Computed values

Ba1 S3 Si1 (C2/m)
functional: DFT (PBEsol)
remark: without LO-TO splitting
highest phonon wavenumber at q = 0 (without LO–TO splitting): 580 1/cm

C2 Ge1 Si7 (R3m)
functional: HSE03
cell volume per atom: 16.3 Å^3/atom

At3 Ca1 Cs1 (P63/mmc)
functional: HLE17
calculated energy band gap: 3.42 eV

Al2 Co3 Sc1 (P4/mmm)
functional: DFT (PBEsol)
density of states within about 0.2 eV of the Fermi energy: 0.493 states/eV per atom
isotropic shear modulus μ (Hill approximation): 93.76 GPa
Hill-averaged Young's modulus: 237.0 GPa
stiffness matrix element C11: 262.7 GPa
stiffness matrix element C12: 117.8 GPa
stiffness matrix element C13: 115.3 GPa

Ru1 Ta3 (Fm-3m)
functional: HSE06 hybrid DFT
density of states within about 0.2 eV of the Fermi energy: 0.470 states/eV per atom
average Fermi velocity: 5.795 10⁵ m/s

GeSn2S3Se3 (R3)
functional: HSE06+D3(BJ)
formation energy: -0.43 eV atom⁻¹

ZrTaGa (Imma)
functional: rMS-RPBEl
density of states within about 0.2 eV of the Fermi energy: 0.770 states/eV per atom

Hg2 Se1 Te1 (I-42d)
functional: DFT (PBEsol)
lowest zone-centre optic mode frequency (negative when imaginary): 18.30 1/cm
κl,avg (300 K): 1.091 W/(m·K)
lattice thermal conductivity perpendicular to the c axis at 300 K: 1.103 W/(m·K)
κL along the c axis at 300 K: 1.066 W/(m·K)
average lattice thermal conductivity of the isotopically pure crystal at 300 K: 1.092 W/(m·K)

Ta2GeSi3 (P4/nmm)
functional: HISS
density of states within about 0.4 eV of the Fermi energy: 0.219 states/eV per atom

sulfurous anhydride (P1), at 1 GPa
functional: r2SCAN+D3(BJ)
calculated energy band gap: 2.79 eV

Rh1 Si1 V6 (Pm-3)
functional: PET-OMAD-S (machine-learned potential)
longitudinal wave velocity of the polycrystalline aggregate: 6.800 km/s
aggregate shear-wave velocity VS: 3.649 km/s
θD from the mean sound velocity: 518.4 K

Rh1 Ru3 Sn8 (P422)
functional: DFT (PBEsol)
a-axis length: 6.372 Å
unit cell dimension c: 5.693 Å
mass density: 9.740 g/cm3
average distance from each atom to its closest neighbor: 2.771 Å
minimum distance from Sn to its nearest neighbors: 2.768 Å
longest Sn–X distance (X = first-shell neighbor): 3.540 Å

As1 B2 Ga2 P3 (Pm)
functional: r2SCAN-L
formation energy: -0.23 eV atom⁻¹

F6 Li1 Rh1 (R-3)
functional: DFT (PBEsol)
remark: doubtful: two programs disagree under PBEsol
cell volume per atom: 12.6 Å^3/atom
measured: volume = 12.33 Å³/atom (diffraction)

In2 Ni1 Pd1 (P4/mmm), +2.25% shear strain between [001] and [100]
functional: DFT-LDA
density of states within about 0.2 eV of the Fermi energy: 0.387 states/eV per atom
average Fermi velocity: 8.064 10⁵ m/s
elastic strain energy: 1.689 meV/atom
τ: 1.544 GPa

Br6 V1 Zr1 (P-31m), at 1.5 GPa
functional: r2SCAN+D3(BJ)
Γ-point frequency of the computational cell's topmost phonon branch: 284.8 1/cm
maximum site-projected spin moment: 2.484 μB

Al3 Ga4 N3 Sb4 (R3m)
functional: r2SCAN meta-GGA
remark: without LO-TO splitting
highest phonon wavenumber at q = 0 (without LO–TO splitting): 730 1/cm

S2 Se2 Te1 Zn5 (Imm2)
functional: Stillinger-Weber (force field)
isotropic shear modulus μ (Hill approximation): 33.41 GPa
Hill-averaged Young's modulus: 88.16 GPa
Γ-point frequency of the computational cell's topmost phonon branch: 431.6 1/cm
ΔH_mix relative to Zn5Se4Te (Imm2) and Zn5S4Te (Imm2): 2.647 meV/atom
Poisson's ratio (Voigt–Reuss–Hill average): 0.319
longitudinal wave velocity of the polycrystalline aggregate: 5.058 km/s

Br6 Sc1 Sn1 Tl1 (P312), +1.5% uniaxial strain along [1-100], other dimensions held
functional: r2SCAN+rVV10
calculated minimum direct band gap: 2.813 eV

Cu1 O3 V1 (Cmcm)
functional: PBEsol+SOC
calculated energy band gap: 0.00 eV

SrLa2Au (P4mm)
functional: DFT (PBEsol)
density of states within about 0.2 eV of the Fermi energy: 1.188 states/eV per atom
isotropic shear modulus μ (Hill approximation): 17.13 GPa
Hill-averaged Young's modulus: 43.05 GPa
stiffness matrix element C11: 60.86 GPa
stiffness matrix element C12: 15.42 GPa
stiffness matrix element C13: 20.25 GPa

Ga1 La1 Pt1 (P63/mmc)
functional: DFT (PBEsol)
bulk resistivity × MFP, c direction: 12.01 10⁻¹⁶ Ω m²

Ba2 Hf1 S2 Se2 (I4/mmm), +1.2% biaxial strain in the (001) plane
functional: PET-OMat-S (machine-learned potential)
lowest zone-centre optic mode frequency (negative when imaginary): 46.36 1/cm

Ba1 H2 Pt1 (R-3m)
functional: HSE06 hybrid DFT
calculated energy band gap: 2.17 eV

TiAg (Pmma), +1.2% biaxial strain in the (010) plane
functional: r2SCAN meta-GGA
net magnetization: 0.68 Bohr magnetons per atom

Ca2 Hf1 P1 Sb3 Zr1 (Pm)
functional: PET-MAD-S 1.6 (machine-learned potential)
bulk modulus B0: 62 GPa

As3 Nb3 P2 Sb1 Ta3 (C2)
functional: PET-OMat-S (machine-learned potential)
aggregate shear-wave velocity VS: 3.026 km/s
θD from the mean sound velocity: 384.1 K

Ag3 Ba1 Ga1 (I4mm)
functional: r2SCAN+D3(BJ)
cell volume per atom: 23.5 Å^3/atom

Rb2CdF4 (I4/mmm)
functional: PET-MAD-S 1.6 (machine-learned potential)
cell volume per atom: 19.2 Å^3/atom

Cu1 In4 Ni3 (Im-3m)
functional: DFT (PBEsol)
cell volume per atom: 15.2 Å^3/atom

Ga1 Ni1 Pd2 (P4/mmm)
functional: HSE06 hybrid DFT
bulk modulus B0: 165 GPa

Mg3ZnS2SeTe (Pm)
functional: r2SCAN meta-GGA
me*: 0.22 m_0